Ag$_{2}$SiTe$_{4}$Zn [I-4] was studied in AMSET without the carriers' screening of phonons (r2SCAN's bands fitted to HSE06's, with spin-orbit coupling), where its μ$_{n}$ at 300 K from AMSET equals 333 cm²/(V s), its maximum n-type power factor at 300 K (AMSET) equals 11.3 μW/(cm K²), its n-type Seebeck coefficient S (10¹⁹ cm⁻³, 300 K, AMSET) equals -204 uV/K, its peak n-type ZT at 300 K with an assumed lattice thermal conductivity equals 0.28, its AMSET electron mobility along the second-best axis at 300 K equals 338 cm²/(V s) and its polar optical phonon scattering rate of electrons in the pure crystal at 300 K equals 18.0 per ps.
Rb$_{2}$S$_{3}$Si [C2/m] was studied in HSE06, where its BTE-calculated a-axis lattice thermal conductivity κ$_{L}$ at T = 300 K at the HSE06 level equals 0.52 W m-1 K-1, its HSE06-BTE κ$_{l}$ ∥ b at 300 K equals 0.53 W m-1 K-1, its lattice thermal cond. κ$_{latt}$ ∥ c (T = 300 K, HSE06, Boltzmann eq.) equals 0.43 W m-1 K-1, its cutoff MFP giving half of the total lattice thermal conductivity at 300 K by the BTE with the HSE06 hybrid functional equals 6.4 nm, its mean phonon thermal conductivity κ$_{ph}$ at 300 K for isotopically pure material (Boltzmann transport, HSE06) equals 0.50 W m-1 K-1 and its four-phonon scattering fraction for heat-carrying phonons at 300 K (BTE, HSE06) equals 27.5 %.
The (11-20) surface of ordered Cd$_{0.5}$Zn$_{0.5}$Te$_{0.5}$S$_{0.5}$ [R3m] was studied in r2SCAN+rVV10, where its γ$_{surf}$ equals 0.47 J/m^2.
Within r2SCAN, Sc$_{4}$GaS$_{3}$ (scandium gallium sulfide) [R-3m] is found to have a shear modulus of 52 GPa and an elastic modulus (E) of 132 GPa.
Within G0W0 with spin-orbit coupling, wurtzite SZn is found to have a calculated E$_{gap}$ of 3.75 eV. When SZn (P63mc) is measured, the band gap is 3.91 eV (2H, 2 K, gap at Gamma).
Within r2SCAN, BaO$_{7}$Te$_{2}$Zn [Ama2] is found to have a volume per atom of 14.3 Å3/atom. In the lab, it shows a volume of 14.12 Å³/atom (296 K, diffraction).
orthorhombic Y2TiO5 [Pnma] was studied in r2SCANh, where its volume per atom equals 13.3 Å3/atom.
Within r2SCAN, Y$_{2}$HfN$_{3}$ (yttrium hafnium nitride) [P-3m1] is found to have a shear modulus of 151 GPa and an elastic modulus (E) of 363 GPa.